Calculations on 2H-WSe2 (P63/mmc) (at 4.5 GPa) with HSE06+D3(BJ) yield a calculated electronic band gap of 1.21 eV. In the lab, WSe2 (P63/mmc) at ambient pressure shows a band gap of 1.2 eV (indirect).

Calculations on Pb2SnCdSe4 (lead tin cadmium selenide) (No. 6) (on the lattice of Pb2SnZnSe4) with DFT (PBEsol) yield a calculated electronic band gap of 0.71 eV.

Calculations on MoCo intermetallic (No. 123) (on the lattice of MoIr) with HSE12s yield a calculated electronic band gap of 0.00 eV.

With HISS, we obtain for TiNbMo4 (P-3m1) a calculated electronic band gap of 0.00 eV.

With B1WC, we obtain for InAl2P2As (P3m1) a calculated electronic band gap of 1.52 eV.

Calculations on MgCd2ZnSe4 (Pm) (at 0.5 GPa) with GW (G₀W₀@r2SCAN) yield a calculated electronic band gap of 2.34 eV.

Calculations on ordered In0.25Ga0.75P0.5As0.5 (No. 156) (at 4 GPa) with r2SCAN+D4 yield a calculated electronic band gap of 1.19 eV.

With DFT-LDA, we obtain for TiGaSi (titanium gallium silicide) (No. 63) (at 12 GPa) a calculated electronic band gap of 0.00 eV.

With HISS, we obtain for ordered MgS0.25Se0.75 (No. 38) a calculated electronic band gap of 4.14 eV.

Calculations on Cs2Mg2SnTe4 (cesium magnesium tin telluride) (No. 12) with MS0 yield a calculated electronic band gap of 1.38 eV.

Calculations on AlAsO4 (aluminium arsenate) (No. 65) with r2SCAN+D3(BJ) yield a calculated electronic band gap of 2.27 eV.

With GW (G₀W₀@r2SCAN), we obtain for α-quartz germania (No. 152) (+6.75% shear strain between [1-100] and [11-20]) a calculated electronic band gap of 6.42 eV. In experiments on unstrained GeO2 (hexagonal, quartz type, P3121), the band gap is 6.6 eV.

With GAM, we obtain for Zn3InAlS6 (zinc indium aluminum sulfide) (No. 160) a calculated electronic band gap of 0.15 eV.

With rVV10, we obtain for In3GaSe3S (R3m) (remark: doubtful: the gap is so narrow that the bands may be crossed or inverted) a calculated electronic band gap of 0.03 eV.

With HSE06+D3(BJ), we obtain for NbW2S4Te2 (No. 8) (at 3 GPa) a calculated electronic band gap of 0.00 eV.

Calculations on KRuO3 (potassium ruthenium oxide) (No. 123) with optB86b-vdW yield a calculated electronic band gap of 0.00 eV.

Calculations on LaBr2 (R3m) (+1.2% biaxial strain in the (0001) plane) with HSE06+D3(BJ) yield a calculated electronic band gap of 0.00 eV.

Calculations on ordered Ga1.5Al0.5NAs (No. 160) (on the lattice of Ga3AlN2P2) with r2SCAN+rVV10 yield a calculated electronic band gap of 0.00 eV.

With DFT (PBEsol), we obtain for ordered MgS0.5Te0.5 (No. 122) a calculated electronic band gap of 2.39 eV.

Calculations on Y2ZrAl6 intermetallic (No. 191) (on the lattice of Sc2ZrAl6) with HISS yield a calculated electronic band gap of 0.00 eV.

With TASK, we obtain for ordered MgS0.5Se0.25Te0.25 (No. 38) a calculated electronic band gap of 3.55 eV.

With hybrid DFT (HSE06), we obtain for hexagonal cadmium sulphide (-1% uniaxial strain along [1-100]) a calculated electronic band gap of 1.96 eV. When unstrained CdS (wurtzite, P63mc) is measured, the band gap is 2.42 eV (at Γ).

With hybrid DFT (HSE06), we obtain for Sc2GaAlN4 (I-4) (+2.4% biaxial strain in the (001) plane, other dimensions held) a calculated electronic band gap of 3.94 eV.

With hybrid DFT (HSE06), we obtain for YSc5WO12 (yttrium scandium tungsten oxide) (No. 1) a calculated electronic band gap of 4.82 eV.

With SCAN, we obtain for GaAl2P2Sb (No. 119) (at 4 GPa) a calculated electronic band gap of 1.18 eV.

Calculations on CuSiO3 (copper metasilicate) (No. 51) (-3% uniaxial strain along [010]) with LDA+U (remark: not the ground state) yield a calculated electronic band gap of 1.54 eV. Experimentally, unstrained CuSiO3 (dehydrated dioptase, R-3) has a band gap of 3.52 eV (powder, 300 K, UV-VIS reflectance).

With DFT-LDA, we obtain for Rh3MgIn2 (P-3m1) a calculated electronic band gap of 0.00 eV.

Calculations on SiSSe (No. 46) (-1% biaxial strain in the (010) plane) with SCAN+rVV10 (remark: doubtful: it relaxed to a cell whose proportions differ from the given one's by over 8%) yield a calculated electronic band gap of 2.54 eV.

Calculations on SrSnO3 (strontium stannate) (No. 12) with GW (G₀W₀@r2SCAN) yield a calculated electronic band gap of 4.10 eV. Measurements on SrSnO3 (perovskite, Pnma) find an optical gap of 4.06 eV.

Calculations on SrMgCuSi2 (strontium magnesium copper silicide) (No. 119) (on the lattice of SrMgAuSi2) with hybrid DFT (HSE06) yield a calculated electronic band gap of 0.00 eV.

With hybrid DFT (HSE06), we obtain for ordered Al2As0.5Sb0.5Bi (No. 10) (at 2 GPa) a calculated electronic band gap of 0.00 eV.

With hybrid DFT (HSE06), we obtain for Ga4N3As (No. 156) (+1.5% biaxial strain in the (10-10) plane) a calculated electronic band gap of 0.00 eV.